compound	symmetry	system	method	result	expt.
TaNb4VC3	P3m1, trigonal	neutral tantalum self-interstitial (Ta_i), 36-atom supercell	r2SCAN+SOC	DOS within ~0.4 eV of EF 0.466 states/eV per atom	-
NiPt	P2/m, monoclinic	-	v2-sregTM	DOS within ~0.4 eV of EF 1.165 states/eV per atom; near-EF spin polarization -45.32 %; largest atomic spin magnetic moment 0.828 Bohr magnetons	Ni0.5Pt0.5 (alloy, Fm-3m): ordered moment 0.28 μB (for Ni, magnetic diffuse neutron scattering)
Ba2Au4AlGe3	P-4m2, tetragonal	substitutional strontium impurity at the barium site (Sr_Ba), 25% Sr doping	vdW-DF3-opt2	DOS within ~0.4 eV of EF 0.441 states/eV per atom	-
Co2ZrSi2	I4/mmm, tetragonal	-	LDA	DOS within ~0.4 eV of EF 0.581 states/eV per atom	-
ruthenium diboride	Pmmn, orthorhombic	substitutional silicon impurity at the ruthenium site (Si_Ru), 6.25% Si doping	HSE06	DOS within ~0.4 eV of EF 0.162 states/eV per atom	-
L12 ZrRh3	-	-	HSE06	DOS within ~0.4 eV of EF 0.593 states/eV per atom	-
Co6PtNi2Al3	C2/m	-	r²SCAN	DOS within ~0.4 eV of EF 0.798 states/eV per atom; near-EF spin polarization -60.08 %; largest atomic spin magnetic moment 1.897 Bohr magnetons	-
Y2Rh3Sn5	P2_1, monoclinic	-	MGGAC	DOS within ~0.4 eV of EF 0.407 states/eV per atom	-
Zr5TaAsN5	P1, triclinic	pair arrangement: intermediate	r²SCAN	DOS within ~0.4 eV of EF 0.321 states/eV per atom	-
SrMgAl3Si	P3m1	-	WC	DOS within ~0.4 eV of EF 0.361 states/eV per atom	-
Ge13C	I-4m2, tetragonal	neutral vacant germanium site (Va_Ge) (site 5 of 7), 28-atom supercell	r²SCAN	DOS within ~0.4 eV of EF 0.186 states/eV per atom	-
CaNbSi2O7	C2, monoclinic	neutral hydrogen at an interstitial site (H_i), 33-atom supercell	r2SCAN+SOC	DOS within ~0.4 eV of EF 0.421 states/eV per atom	-